First-principles data

At the Stillinger-Weber (force field) level, Cd2Zn3SeTe4 in R3m (at 2 GPa) shows a volume per atom of 28.2 Å³ per atom.

According to PBE, GeSiO4 in Cc (biaxially strained by +0.8% in the (001) plane) has a volume per atom of 16.3 Å³ per atom.

At the AM05 level, ScCd4 in I4/m (-1% uniaxial strain parallel to [001]) shows a density of states at the Fermi level of 0.527 states/eV per atom.

According to r²SCAN, Sc2In2AlGaN6 in Cm has a calculated Eg of 2.05 eV.

According to PBEsol, Ru2Co2NiSi10 in Cm (biaxially strained by +1% in the (001) plane) has a calculated Eg of 0.00 eV.

As measured, ZnGeAs2 (I-42d) has a formation enthalpy of -0.19 eV/atom. According to PBE+D3(BJ), ZnGeAs2 in P-4m2 has a ΔHf of -0.09 eV/atom.

At the r²SCAN level, a 2D sheet of GeSb2Te4 (keeping the SnSb2Te4 lattice) shows a calculated lowest direct band-gap energy E_dir of 0.952 eV.

At the PBE level, Pt3Pd5Si4 in P3m1 (remark: doubtful: it includes the strain energy of another functional's geometry) shows a ΔHf of -0.57 eV/atom.

According to PBE, MgZnTe2 in P-4m2 has a ΔHf of -0.71 eV/atom.

At the PBE level, Hf3ZrO8 in P-4m2 (under biaxial strain of +2.4% in the (001) plane, other dimensions fixed) (remark: doubtful) shows a hole conductivity effective mass (directional harmonic mean) of 1.422 mₑ.

At the PBEsol level, MnCoPt6 in P4/mmm (+2.25% shear strain between [001] and [100]) shows a mean NN distance of 2.688 angstrom, a shortest bond length from Pt to its first coordination sphere of 2.680 angstrom and a maximum distance from Pt to its first-shell neighbors of 2.777 angstrom.

At the PBE+D3(BJ) level, W4SSe7 in Cm (-1.5% uniaxial strain parallel to [100]) shows a volume per atom of 19.3 Å³ per atom.

Measurements on unstrained PbWO4 (P21/c) find an optical gap of 3.75 eV (6 K, exciton band from reflectance with Kramers-Kronig analysis). At the PBE level, raspite (PbWO4) (+1% axial strain along [100] at fixed cross-section) shows a calculated lowest direct band-gap energy E_dir of 2.713 eV.

According to PBE+U, Na2CoTi3O8 in R3 has a ΔHf of -2.85 eV/atom.

According to rigid-ion Morse (force field), MgZnSn2O6 in R3 has a GH of 64.33 GPa, an E_VRH of 168.8 GPa, an elastic constant C11 of 288.3 GPa, an elastic constant C12 of 115.1 GPa, an elastic constant C13 of 81.45 GPa and an elastic constant C33 of 228.0 GPa.

According to r²SCAN, alpha-CdSO4 (biaxially strained by +3% in the (001) plane) (remark: without LO-TO splitting) has a highest-frequency Γ mode without LO–TO splitting of 1122 cm⁻¹.

At the PET-OMat-S (machine-learned potential) level, Fe4Co3Mn in Im-3m shows a frequency of the lowest Γ-point optical mode (negative values denote imaginary frequencies) of 167.9 cm⁻¹.

At the WC level, Pb5HgS6 in P-6m2 (remark: doubtful: it includes the strain energy of another functional's geometry) shows a ΔHf of -0.36 eV/atom.

According to PET-MAD-S 1.6 (machine-learned potential), PbRe2O6 in R-3m (-2.4% uniaxial strain along [0001]) has an energy relative to the unstrained structure of 9.343 meV/atom and a uniaxial stress σ (positive in tension) of -9.673 GPa.

At the BLYP level, KBiO2 in R-3m (at 5 GPa) shows a calculated Eg of 1.07 eV.

At the AM05 level, ZrW2N3 in I4/mmm (remark: doubtful: it includes the strain energy of another functional's geometry) shows a ΔHf of -0.50 eV/atom.

According to PBEsol, MnCo4Ni3 in P-4m2 has a volume per atom of 10.6 Å³ per atom.

At the MACE-MPA-0 (machine-learned potential) level, Au2In in P63/mmc (remark: without LO-TO splitting) shows a highest-frequency Γ mode without LO–TO splitting of 135 cm⁻¹.

At the PBEsol level, SrFeCO2 in P4/mmm (biaxially strained by -1.2% in the (100) plane) shows a calculated Eg of 0.00 eV.